First-principles data

At the GGA-PBE level, RhAgO3 (No. 204) shows a net magnetic moment μ of 0.1 μB per atom. According to r²SCAN, Mn3Tl2Se6 (No. 12) has a maximum local moment m_max of 3.82 μ_B, a magnetic polarization J of 0.47 T, an absolute value of the spin polarization at E_F of 92 % and an energy advantage of parallel spin alignment over the best alternative arrangement of 71 meV per magnetic atom. At the r2SCANh level, sodium orthothiosilicate (Na4SiS4) (No. 114) shows a volume per atom of 22 Å3/atom. According to GGA-PBE, Mn3Cu2O8 (No. 12) (compare: mixture) has a volume per atom (PBE) of 10.31 Å3/atom, a ΔE_f (PBE) of -1.318 eV atom⁻¹ and a largest local magnetic moment in PBE of 2.39 μ_B. As measured, it has a volume of 10.04 Å³/atom (diffraction). According to GGA-PBE, Zn2Pr (No. 191) (remark: 4f levels left out) has a calculated E_gap of 0.0 eV. At the r²SCAN level, KAuS (Cmcm) shows a net magnetic moment μ of 0.0 μB per atom. According to r²SCAN, Ba5SrO10C2 (No. 5) (gap: HSE06, wavelength: 589, thickness: 500) has a calculated Kane energy at the minimum direct band gap of 0.16 eV. According to HSE, AuPbF8 (No. 2) has a net magnetic moment μ of 0.0 μB per atom. At the r2SCAN+rVV10 level, AlNiO3 (No. 146) shows a maximum local moment m_max of 1.48 μ_B, a magnetic polarization J of 0.27 T and an energy advantage of parallel spin alignment over the best alternative arrangement of 5 meV per magnetic atom. At the GGA-PBE level, LiMgH3F6 (No. 166) shows an E_form of -2.3 eV atom⁻¹. At the r²SCAN level, NiLuSi3 (No. 65) shows an E_form of -0.7 eV atom⁻¹. According to diffusion Monte Carlo on cohesion (with LDA's fixed nodes), zirconium diiodide (ZrI2) (No. 160) has an atomisation energy per atom calculated with diffusion QMC of 3.94 eV atom⁻¹.